First-principles data

Zr8C3N5 [#12], C2/m-type order, 54% pairs of dissimilar atoms by WC (remark: doubtful: it includes the strain energy of another functional's geometry) => formation energy -1.79 eV/atom
stannite Cu2HgGeS4 [I-42m], +2.25% uniaxial strain along [110] by DFT-PBEsol => energy relative to the unstrained cell 2.451 meV/atom, uniaxial stress, positive in tension 1.879 GPa
Li12Bi4SO11 [#38] by DFT (r2SCAN) => density of states within about 0.4 eV of the Fermi level 0.177 states/eV per atom
RhCo3 [#221] by DFT (r2SCAN) => density of states within about 0.2 eV of the Fermi level 0.777 states/eV per atom, mean Fermi velocity 4.112 10⁵ m/s, spin polarisation near the Fermi level -62.87 %, largest spin moment on one atom 2.061 μB
TaBiV2O10 [#6], P = 2 GPa by DFT-PBE => lattice constant a 3.962 Å, lattice constant b 3.817 Å, lattice constant c 12.77 Å, density 5.603 g/cm³, mean distance to the nearest neighbour 1.832 Å, shortest distance from Bi to its first shell of neighbours 2.048 Å
C1b MnCoSb by revPBE => net magnetic moment 1.00 μB/atom; vs experiment: saturation moment per atom 1.33 μB (C1b)
SnGe4S2Se3 [R3m], +1% biaxial strain in the (10-10) plane by DFT (LDA) => strain normal to the (10-10) plane -0.708 %
B1 SiC by PBE+D4 => volume 8.1 Å³/atom; vs experiment: SiC (R3m): volume 10.33 Å³/atom (diffraction)
HfMo [#221] by DFT (r2SCAN) => density 12.58 g/cm³, mean distance to the nearest neighbour 2.866 Å, lattice constant a 3.309 Å, mean distance from the Hf site to its 8 nearest neighbours 2.866 Å
Li2PtH4 [#139] by DFT-PBE => volume 9.6 Å³/atom
Ru3RhCo2Al6 [#8], -3.6% isotropic strain within the (001) plane by DFT-PBEsol => lattice constant a 8.009 Å, lattice constant b 5.635 Å, lattice constant c 6.683 Å, density 7.929 g/cm³, mean distance to the nearest neighbour 2.433 Å, shortest distance from Co to its first shell of neighbours 2.436 Å
ordered Sn0.1Si0.4Ge0.5 [#160], -1.6% [0001] uniaxial strain by GFN1-xTB (tight binding) => volume 23.8 Å³/atom
Cd2ZnO3 [Imm2] by r²SCAN+rVV10 => formation energy -1.33 eV/atom
2H-WTe2 [#194] by rVV10 (remark: doubtful) => hole mass (harmonic mean over directions) 1.253 m_e
WMo3N4 [P2/m] by DFT-PBE => density of states within about 0.2 eV of the Fermi level 0.437 states/eV per atom
VCo2 [#164] by DFT-PBE => density of states at the Fermi level 1.490 states/eV per atom, mean Fermi velocity 2.432 10⁵ m/s, spin polarisation near the Fermi level -32.03 %, largest spin moment on one atom 1.033 μB
high tridymite (SiO2), -0.8% [0001] uniaxial strain by DFT-PBEsol => lowest optical phonon at the zone centre (negative if imaginary) -87.26 cm⁻¹
La2GeCl2 [#166] by rev-vdW-DF2 => lowest optical phonon at the zone centre (negative if imaginary) 76.96 cm⁻¹
RuFe2Ni [#123], +2% [001] uniaxial strain by DFT-PBEsol => net magnetic moment 1.33 μB/atom
In2Si2O7 [C2/m], -1.5% biaxial strain in the (100) plane by DFT (LDA) (remark: doubtful) => hole mass (harmonic mean over directions) 1.874 m_e
Al2NP [#160], +1% [11-20] uniaxial strain by DFT (LDA) => volume 14.7 Å³/atom
PbSi7C8 [#156] by DFT-PBE => density 4.557 g/cm³, mean distance to the nearest neighbour 1.909 Å, lattice constant a 3.167 Å, lattice constant c 20.96 Å, mean distance from the Pb site to its 4 nearest neighbours 2.178 Å
B27 FeB, +1.6% isotropic strain within the (001) plane by DFT (LDA) => net magnetic moment 0.54 μB/atom; vs experiment: unstrained FeB (FeB type, Pnma): saturation moment per atom 0.56 μB (bulk magnetic measurements)
BaGaGeH [#156], +4.5% isotropic strain within the (11-20) plane by WC (remark: without LO-TO splitting) => highest zone-center phonon frequency 1095 cm-1
monoclinic K2SnCl6 by DFT (r2SCAN) (remark: doubtful) => hole mass (harmonic mean over directions) 3.264 m_e
Mo6CoIr [#200], +1.5% isotropic strain within the (111) plane by PET-OMat-S (machine-learned potential) => volume 15.2 Å³/atom
VTiCN [#160], -1% [1-100] uniaxial strain by DFT-PBEsol => volume 9.0 Å³/atom
BiSbTe3, 2D sheet, biaxially strained in plane by +3.2% by DFT (LDA) (remark: doubtful) => energy relative to the unstrained cell 14.39 meV/atom
Ta2Nb4AsP5 [Cm] by PET-MAD-S 1.6 (machine-learned potential) => bulk modulus 167 GPa
WVS3Se [#156], +1% [11-20] uniaxial strain by PBE+D3(BJ) => volume 17.7 Å³/atom
CuAlI4, 2D sheet, biaxially strained in plane by -0.5% by DFT-PBE => ionization energy 4.75 eV
MgSn4O5 [#186], fixed MgZn4O5 cell by DFT-PBEsol => mean distance to the nearest neighbour 2.012 Å, mean distance from the Sn site to its 4 nearest neighbours 2.126 Å